Calculated properties

When Ge3Sn2SeTe4 (Imm2, No. 44) ((001) plane strained biaxially by +3%) is calculated with HSE06, the theoretical band-gap energy is 0.35 eV.

We ran r²SCAN on NbTiCr2N4 (P2/m, No. 10) (magnetic ordering: UUD) and found that its theoretical band-gap energy is 0.00 eV.

We ran HSE12s on SrFeSb2O6 (R3) (on the lattice of CaFeSb2O6) and found that its theoretical band-gap energy is 2.04 eV.

When unstrained Ag2GeTe3 (phase not stated) is measured, the band gap is 0.25 eV (thermal gap, transport). We ran HSE06 on Ag2GeTe3 (Cmc21, No. 36) ((100) plane strained biaxially by -3%) and found that its theoretical band-gap energy is 0.79 eV.

When InAlCu10 (P-62m, No. 189) ((0001) plane strained biaxially by +1%) is calculated with optB88-vdW, the theoretical band-gap energy is 0.00 eV.

When BaYCo4P4 (P4/mmm) (at 3 GPa) is calculated with GGA-PBEsol, the theoretical band-gap energy is 0.00 eV.

We ran AM05 on LaPbNaBr6 (P3, No. 143) and found that its theoretical band-gap energy is 2.99 eV.

Experiment gives Pd2Si (P-62m) at ambient pressure a band gap of 0 eV (a metal, no gap). When Pd2Si (palladium silicide) (P63/mmc, No. 194) (P = 5 GPa) is calculated with vdW-DF, the theoretical band-gap energy is 0.00 eV.

When C8H6Br4 (P-1, No. 2) (P = 4 GPa) is calculated with r²SCAN+rVV10+SOC, the theoretical band-gap energy is 3.05 eV.

When Cd2HgMgTe4 (Cm) is calculated with r²SCANh, the theoretical band-gap energy is 1.41 eV.

Measurements on GeO2 (rutile, P42/mnm) find a band gap of 4.6 eV (single crystal, spectroscopic ellipsometry). We ran HSE06 on alpha-cristobalite germanium dioxide and found that its theoretical band-gap energy is 5.55 eV.

When SnZnSi2O6 (R3) is calculated with MS2, the theoretical band-gap energy is 2.76 eV.

We ran HSE06 on GaNi9Sc2 (P4/mmm, No. 123) ((001) plane strained biaxially by -1.2%) and found that its theoretical band-gap energy is 0.00 eV.

We ran r²SCAN on CdMg (R-3m, No. 166) and found that its theoretical band-gap energy is 0.00 eV.

We ran LDA on Pd4Sr2As3 (I-4m2, No. 119) (P = 4 GPa) and found that its theoretical band-gap energy is 0.00 eV.

We ran LDA on Ru3Ir4Co (Amm2) and found that its theoretical band-gap energy is 0.00 eV.

When TiZrHf4N4O6 (Cm, No. 8) is calculated with HSE06, the theoretical band-gap energy is 3.42 eV.

We ran LDA on PbSnLa4O10 (P2/m, No. 10) (ε_[010] = +4.5%, uniaxial) and found that its theoretical band-gap energy is 1.19 eV.

We ran r²SCAN on Al3In3P4As2 (P3m1, No. 156) ((0001) plane strained biaxially by +3%) and found that its theoretical band-gap energy is 1.34 eV.

When Co4Y2Si3P (P4mm, No. 99) (alternating spin-up and spin-down (100) planes) is calculated with HSE06, the theoretical band-gap energy is 0.00 eV.

We ran LDA (VWN) on inverse perovskite strontium lithium hydride (Pm-3m, No. 221) and found that its theoretical band-gap energy is 1.50 eV.

We ran GGA-PBEsol on Ge2SiN4 (I-42d, No. 122) (ε_[001] = -1%, uniaxial) and found that its theoretical band-gap energy is 2.59 eV.

We ran vdW-DF on PtSrP6 (C2/m, No. 12) and found that its theoretical band-gap energy is 0.51 eV.

We ran GGA-PBEsol on Ni8Pd2CoMn (P-1, No. 2) ((001) plane strained biaxially by +0.8%) and found that its theoretical band-gap energy is 0.00 eV.

When SnSSe (alloy, P-3m1) is measured, the band gap is 1.59 eV (nanostructure, diffuse reflectance). We ran r²SCAN+D3(BJ) on SnSSe (P63mc, No. 186) and found that its theoretical band-gap energy is 1.05 eV.

When InAl3Ba2O8 (P3, No. 143) (constrained to the Ba2Al3GaO8 lattice) is calculated with HSE06, the theoretical band-gap energy is 4.66 eV.

We ran HSE06 on TaHfScO6 (P-31c, No. 163) (-2.25% (0001) biaxial strain, out-of-plane dimension fixed) and found that its theoretical band-gap energy is 5.26 eV.

When AlSc2BN4 (Pm, No. 6) is calculated with HSE06, the theoretical band-gap energy is 3.24 eV.

Measurements on unstrained BeSe (adamantine, F-43m) find a band gap of 4.3 eV (300 K). We ran HSE06 on B3 beryllium selenide ((111) plane strained biaxially by -3%) and found that its theoretical band-gap energy is 3.21 eV.

When ZnInPTe (R3m) is calculated with HSE06, the theoretical band-gap energy is 1.29 eV.

We ran HISS on ZrTeClI (R3m) and found that its theoretical band-gap energy is 1.52 eV.

When TeO2 (amorphous) is measured, the optical gap is 3.79 eV (UV optical absorption). When TeO2 (tellurium dioxide) (Ima2, No. 46) is calculated with LDA, the theoretical band-gap energy is 2.71 eV.